First-principles data

With r2SCAN, we obtain for AgRb2S4V (No. 70) a mean atomic volume of 29 Å³/atom. Experiment gives it a volume of 28.16 Å³/atom (diffraction).